Crystal  Symmetry  Case  observed  Theory  Remark  Result
IrSbTe  Pmn21  -  -  DFT-r2SCAN  -  shear modulus (Hill average) 77.23 GPa; Young's modulus (Hill average) 192.8 GPa; Poisson's ratio (Hill average) 0.248; longitudinal speed of sound in a polycrystal 4.681 km/s; transverse speed of sound in a polycrystal 2.709 km/s; elastic Debye temperature 313.8 K
tetragonal La₆FeCoSn₂  I4mm, No. 107  -2% axial strain in the [100] direction  -  DFT-PBEsol  -  density of states within about 0.2 eV of the Fermi level 0.672 states/eV per atom; energy relative to the unstrained cell 3.113 meV/atom; uniaxial stress, positive in tension -1.738 GPa
Nb3W6Ta2Mo  Immm  -  -  HISS  -  volume 16.4 Å³/atom
LaScAg2Cd2As4  P3m1  -  -  DFT-HSE06  -  formation energy -0.73 eV/atom
TiWPt2Si4  P2/m  -  -  DFT-PBEsol  -  volume 14.5 Å³/atom
tetragonal HfAu₄  I4/mmm, No. 139  -  -  SevenNet-l3i5 (machine-learned potential)  without LO-TO splitting  highest zone-center phonon 120 cm-1
Pt5InAl4  P4/mmm  -  -  DFT-PBEsol  -  volume 15.0 Å³/atom
Cu4O3  I41/amd  -1.5% uniaxial strain along [100]  -  PBEsol+DMFT  -  largest lasting moment of a d shell in the paramagnet 0.841 μB; largest instantaneous moment of a d shell 0.945 μB
rhombohedral Sr₂La₂ZnW₂O₁₂  R3̄, No. 148  -  -  CHGNet 0.3.0 (machine-learned potential)  -  shear modulus (Hill average) 36.82 GPa; Young's modulus (Hill average) 96.68 GPa; elastic constant C11 156.2 GPa; elastic constant C12 81.26 GPa; elastic constant C13 50.95 GPa; elastic constant C33 115.0 GPa
triclinic C₁₆H₄Cl₄N₄  P1̄, No. 2  at 0.5 GPa  -  HSE06+D3  -  calculated smallest direct gap 2.356 eV
trigonal Ni₅Bi₃In₄  P3m1, No. 156  -  -  PET-OMat-S (machine-learned potential)  without LO-TO splitting  highest zone-center phonon 238 cm-1
rhombohedral TiTa₂SiC₄  R3m, No. 160  -  -  WC  -  density of states within about 0.2 eV of the Fermi level 0.229 states/eV per atom
orthorhombic InGa₃PBi₃  Pmm2, No. 25  -  -  DFT-r2SCAN  -  density of states within about 0.2 eV of the Fermi level 0.094 states/eV per atom
cubic Zr₂Pt₆B  Fm3̄m, No. 225  cell parameters taken from V₂Pt₆B  -  DFT-r2SCAN  -  density of states within about 0.2 eV of the Fermi level 1.077 states/eV per atom; elastic constant C11 363.3 GPa; elastic constant C12 295.7 GPa; elastic constant C44 -357.8 GPa
trigonal GaAl₂P₃  P3m1, No. 156  +0.8% axial strain in the [0001] direction  -  MACE-MPA-0 (machine-learned potential)  -  lowest optical phonon at the zone centre (negative if imaginary) 83.53 cm⁻¹
K2Li2HfS4  C2/m  on the lattice of K2Li2HfSe4  -  DFT-PBEsol  doubtful  hole mass (harmonic mean over directions) 0.723 m_e
beta-aluminum titanate  -  +1% axial strain in the [001] direction  -  MACE-MPA-0 (machine-learned potential)  -  volume 10.5 Å³/atom
cubic HfB₁₂ (hafnium dodecaboride)  Fm3̄m, No. 225  -  -  DFT-PBEsol  -  density of states within about 0.4 eV of the Fermi level 0.098 states/eV per atom
cubic IrRu₃  Pm3̄m, No. 221  -  -  DFT (LDA)  -  density of states within about 0.2 eV of the Fermi level 0.879 states/eV per atom; mean Fermi velocity 6.615 10⁵ m/s
triclinic Y₂Al₃InN₆  P1, No. 1  -  -  PET-OMAD-S (machine-learned potential)  -  formation energy -1.18 eV/atom
monoclinic Mg₃Pt₂Al₄  C2/m, No. 12  -  -  TPSS  -  density of states within about 0.2 eV of the Fermi level 0.298 states/eV per atom
tetragonal Fe₂NiZnC  P4/mmm, No. 123  parallel spin alignment  -  AM05  -  magnetic moment 0.55 μB/atom
trigonal TiSn₂O₆  P3̄1m, No. 162  P3̄1m-ordered, unlike-pair fraction 33%  -  rigid-ion Morse (force field)  doubtful: a label or description may not fit the structure that was computed  energy relative to the P-31m order with 67% unlike pairs -62.91 meV/atom
Co2Pt  P-3m1  -  -  DFT (LDA)  -  density of states within about 0.2 eV of the Fermi level 0.875 states/eV per atom; mean Fermi velocity 3.931 10⁵ m/s; spin polarisation near the Fermi level -56.56 %; largest spin moment on one atom 1.746 μB
tetragonal Ti₄ZnRh  P4/nmm, No. 129  at 4 GPa  -  PET-MAD-S 1.6 (machine-learned potential)  -  volume 15.2 Å³/atom
tetragonal YSb₂  P4/nmm, No. 129  -  -  DFT-r2SCAN  -  volume 27.7 Å³/atom
cubic Nb₂CrMn  Fm3̄m, No. 225  -  -  SCAN+rVV10  -  volume 14.3 Å³/atom
trigonal In₂Ga₂AsSb₃  P3m1, No. 156  -  -  DFT (LDA)  -  volume 29.6 Å³/atom
trigonal WSSe  P3m1, No. 156  -  WSSe (alloy, P63/mmc): optical gap = 1.77 eV (1 layer, micro-photoluminescence peak)  MGGAC  -  calculated smallest direct gap 1.256 eV
alpha-SnSe  Pnma  -1.5% uniaxial strain along [001]  unstrained SnSe (Fm-3m): volume = 27.27 Å³/atom (diffraction)  rev-vdW-DF2  -  volume 27.2 Å³/atom
hexagonal HfNi₆Ge₆  P6/mmm, No. 191  (0001) plane strained biaxially by +1.5%, remaining dimensions unchanged  -  DFT-r2SCAN  -  mean distance to the nearest neighbour 2.455 Å; shortest distance from Ni to its first shell of neighbours 2.432 Å; longest distance from Ni to its first shell of neighbours 2.665 Å
orthorhombic SrSnO₃ (strontium stannate)  Imma, No. 74  -  -  WC  doubtful  hole mass (harmonic mean over directions) 1.649 m_e